With BLYP, we obtain for Heusler TiCo2Sn in Fm-3m a DOS within ~0.2 eV of E_F of 0.315 states/eV per atom, an average electron speed at the Fermi level of 3.340 10⁵ m/s, a spin polarization ratio near the Fermi energy of 83.12 % and a largest atomic spin magnetic moment of 1.052 Bohr magnetons. Experiment gives TiCo2Sn (Fm-3m) an ordered moment of 1.03 μB (for Co, Moment per Co).
With mBEEF, we obtain for InNi2PdSb in P3m1 (at 7.5 GPa) a DOS within ~0.2 eV of E_F of 0.460 states/eV per atom.
With r²SCAN+SOC, we obtain for BaMgCu2Al2 in P-3m1 a DOS within ~0.2 eV of E_F of 0.421 states/eV per atom.
With HSE06, we obtain for CoPt8 in I4/mmm (-0.75% biaxial strain in the (001) plane) a DOS within ~0.2 eV of E_F of 0.612 states/eV per atom, a spin polarization ratio near the Fermi energy of 0.70 % and a largest atomic spin magnetic moment of 2.517 Bohr magnetons.
With PBEsol+SOC, we obtain for CNNbTa in R3m a DOS within ~0.2 eV of E_F of 0.287 states/eV per atom and an average electron speed at the Fermi level of 7.652 10⁵ m/s.
With revTPSS, we obtain for MgScIrCu in F-43m a DOS within ~0.2 eV of E_F of 0.535 states/eV per atom and an average electron speed at the Fermi level of 5.053 10⁵ m/s.
Calculations on AgSn2 in Fm-3m (-0.8% biaxial strain in the (111) plane) with HSE06 (remark: doubtful) yield a DOS within ~0.2 eV of E_F of 0.487 states/eV per atom and an average electron speed at the Fermi level of 11.24 10⁵ m/s.
Calculations on Co2IrNb in P4/mmm with HSE06 yield a DOS within ~0.2 eV of E_F of 0.310 states/eV per atom, an average electron speed at the Fermi level of 5.366 10⁵ m/s, an arithmetic mean of the Voigt and Reuss shear moduli of 178.8 GPa, an isotropic Young's modulus in the Voigt–Reuss–Hill (VRH) scheme of 445.3 GPa, an elastic stiffness coefficient c11 of 487.6 GPa and an elastic stiffness coefficient c12 of 232.9 GPa.
With r²SCAN+SOC, we obtain for HfMo5Nb2 in I4/mmm a DOS within ~0.2 eV of E_F of 0.684 states/eV per atom.
With r²SCAN+rVV10, we obtain for SrCaRh4Sn4 in Cmmm (-1.5% uniaxial strain along [001]) a DOS within ~0.2 eV of E_F of 0.360 states/eV per atom.
With HSE03+SOC, we obtain for HfSn2Te6 in C2/m (on the lattice of Sn2TiTe6) a DOS within ~0.2 eV of E_F of 0.505 states/eV per atom.
With LDA, we obtain for AuC2Nb4Si in P-6m2 a DOS within ~0.2 eV of E_F of 0.553 states/eV per atom.
Calculations on RhVZn in P4/nmm (-3% biaxial strain in the (001) plane) with optB88-vdW (remark: doubtful: the average over energy may be far from the value at the Fermi level itself, and can even change the other way) yield a DOS within ~0.2 eV of E_F of 0.754 states/eV per atom.
Calculations on Co5Mo in Cmmm (on the lattice of MoPd5) with PBEsol (remark: doubtful) yield a DOS within ~0.2 eV of E_F of 1.734 states/eV per atom, a spin polarization ratio near the Fermi energy of -48.41 % and a largest atomic spin magnetic moment of 1.641 Bohr magnetons.
With r2SCAN, we obtain for MoSi2-type AlAu2 in I4/mmm (+2% biaxial strain in the (110) plane) a DOS within ~0.2 eV of E_F of 0.217 states/eV per atom, an average electron speed at the Fermi level of 12.44 10⁵ m/s and a mean in-plane stress (negative in compression) of 2.712 GPa.
Calculations on HfS3TeZr in P3m1 with rVV10 yield a DOS within ~0.2 eV of E_F of 0.247 states/eV per atom.
Calculations on TiWC in Cm with LAK yield a DOS within ~0.2 eV of E_F of 0.354 states/eV per atom.
With HSEsol, we obtain for A15 IrMo3 (at 7.5 GPa) a DOS within ~0.2 eV of E_F of 0.788 states/eV per atom.
With HSE06, we obtain for Au2InSb2Sn in P-4m2 (remark: doubtful) a DOS within ~0.2 eV of E_F of 0.406 states/eV per atom.
With r²SCAN+SOC, we obtain for BiCdInMg in Pmmm (-0.8% uniaxial strain along [001]) a DOS within ~0.2 eV of E_F of 0.374 states/eV per atom and an average electron speed at the Fermi level of 9.426 10⁵ m/s.
With LDA, we obtain for Al3As2InN2 in P3m1 a DOS within ~0.2 eV of E_F of 0.107 states/eV per atom.
With r2SCAN, we obtain for CV2 in R-3m (on the lattice of Mo2C) a DOS within ~0.2 eV of E_F of 0.971 states/eV per atom, an average electron speed at the Fermi level of 1.926 10⁵ m/s, a direction-averaged Drude plasma frequency of 2.482 eV, an intraband plasma energy for polarisation parallel to the basal plane of 2.304 eV, a Drude plasma energy ħω_p along the c axis of 2.805 eV and an orientation-averaged ρλ product of 15.05 10⁻¹⁶ Ω m².
Calculations on Pd4Si in Cmmm with r²SCAN+SOC yield a DOS within ~0.2 eV of E_F of 0.388 states/eV per atom.
Calculations on AgCuSb in F-43m (-1.5% biaxial strain in the (001) plane) with HSE06 yield a DOS within ~0.2 eV of E_F of 0.294 states/eV per atom, an average electron speed at the Fermi level of 11.40 10⁵ m/s, a strain energy of 1.615 meV per atom and a mean in-plane stress (negative in compression) of -1.045 GPa.